## AuP [Imma, no. 74], (112)-oriented surface
r²SCAN results
ionization potential: 5.49 eV

## TmCuSe2 [P3m1]
r²SCAN+rVV10 results
bulk modulus: 75 GPa

## In31PdSe16Sn16 [P2, no. 3]
r²SCAN+rVV10 results
bulk modulus: 42 GPa

## Ag3NiO6 [P2/m, no. 10]
r²SCAN results
formation energy: -0.23 eV/atom

## spinel ZnIn2O4 [Fd-3m]
GGA-PBEsol results
mean surface energy of the equilibrium shape: 1.14 J/m²
flatness of the equilibrium shape: 1
elongation of the equilibrium shape: 1
sphericity of the equilibrium shape: 0.945
formation energy of a 5 nm particle: -1.451 eV per atom

## In2Rh3Tb [P-3m1, no. 164]
r²SCAN results
shear modulus: 45 GPa
Young's modulus: 124 GPa

## CaNiPd3O8 [R-3m]
r²SCAN results
volume: 13.4 Å³/atom

## Mn2S6Ti [P-3m1, no. 164]
r²SCAN+rVV10 results
elongation of the equilibrium shape: 1
flatness of the equilibrium shape: 4.39
share of the equilibrium shape on its main form of face: 66 %
mean surface energy of the equilibrium shape: 0.37 J/m²
formation energy of a 5 nm particle: -0.958 eV per atom
sphericity of the equilibrium shape: 0.65

## SmNbO4 [C2/c]
r²SCAN results
volume: 12.9 Å³/atom

## CuNb18O36Ti5 [P1, no. 1]
r²SCAN+U results
remark: the magnetic order is undecided
magnetic moment: 0.02 μB/atom

## Fe17Ni12 [I-43m]
r²SCAN results
formation energy: -0.01 eV/atom

## Ag16Hg8PtGe7O32 [P1]
HSE results
theoretical band gap: 1.21 eV

## AcNaS2 [I41/amd, no. 141]
DD-r²SCANH with spin-orbit coupling results
theoretical band gap: 4.25 eV

## Gd6O12W [R-3, no. 148], ion: O, by: vacancy, directions: 1
a learned potential (on structures that it relaxed and DFT didn't) results
migration barrier for O by vacancies along the easiest path, by a learned potential: 0.98 eV

## CrIr4V3 [Cmmm, no. 65], (221)-oriented surface
r²SCAN results
remark: on (221), O next to V, H to Ir and V
barrier to splitting adsorbed H2O in r2SCAN: 0.23 eV
energy of H2O's fragments side by side in r2SCAN: -2.04 eV
transition-state energy for splitting H2O in r2SCAN: -0.681 eV

## Al3TaZr4 [I4/mcm, no. 140], (411)-oriented surface
r²SCAN results
remark: on (411), with the saddle 0.53 eV below the gas
barrier to splitting gaseous H2 in r2SCAN: 0 eV

## tricalcium silicate (Ca3SiO5) [P63mc, no. 186]
r²SCAN results
binding energy of a hydrogen-like donor: 110.7 meV
orbital radius of a hydrogen-like donor: 7.0 Å
static permittivity that screens a point charge: 9.7

## Be32Se31Te [P-43m, no. 215], (110)-oriented surface
r²SCAN results
surface energy: 0.55 J/m2

## Au2BaS2 [I41/amd, no. 141]
r²SCANh results
volume: 27.1 Å³/atom
measured: volume = 26.10 Å³/atom (293 K, diffraction)

## AgCu4Zr [F-43m, no. 216], (210)-oriented surface
r²SCAN+rVV10 results
surface energy: 2.22 J/m2

## KCd2Ge2 [I4/mmm], (101) surface
r²SCAN results
surface energy: 0.53 J/m2

## N2ScTi2 [Immm, no. 71], (011)-oriented surface
r²SCAN results
surface energy: 2.31 J/m2

## Mo16Ni31Ru [Fmm2]
r²SCAN results
formation energy: -0.04 eV/atom

## arsenopyrite-type RuSSb
G0W0 from r²SCAN (with r²SCAN's spin-orbit coupling added) results
theoretical excess of the least direct gap over the band gap by G0W0 with spin-orbit coupling: 0.11 eV

## PtTe [P42/m]
r²SCAN+rVV10 results
magnetic moment: 0.00 μB/atom

## Cu3VS4 [I-42m]
r²SCAN results
density: 4.33 g/cm³
cohesive energy: 4.15 eV/atom
measured: Cu3VS4 (sulvanite, P-43m): density = 3.94 g/cm³ (calculated from cell, X-ray)

## B2BaNa4O30Si10Ti2 [P-1, no. 2], (100)-oriented surface
r²SCAN results
ionization potential: 6.55 eV

## AuSnY2 [Amm2, no. 38]
r²SCAN results
density: 7.87 g/cm³
energy above competing phases: 17 meV/atom
cohesive energy: 4.64 eV/atom
states at Fermi level: 0.35 per eV per atom

## Pb4(CO3)Br6·H2O [P21/m, no. 11], gap: HSE06, wavelength: 589, thickness: 500
r²SCAN with spin-orbit coupling, by independent particles and with the shift to HSE06's gap, at 589 nm results
refractive index at 589 nm, if that lies below the direct gap with spin-orbit coupling: 2.45
birefringence at 589 nm, if that lies below the direct gap with spin-orbit coupling: 0.091

## F6PbU [Fm-3m, no. 225]
r²SCAN+rVV10 results
remark: the magnetic order is undecided
magnetic moment: 0.25 μB/atom

## Ge4Ni3Pd [P21/m, no. 11], (012)-oriented surface, without spin polarization
r²SCAN results
surface energy: 1.22 J/m2

## Ni3Pt13 [Amm2]
r²SCAN results
magnetic moment: 0.43 μB/atom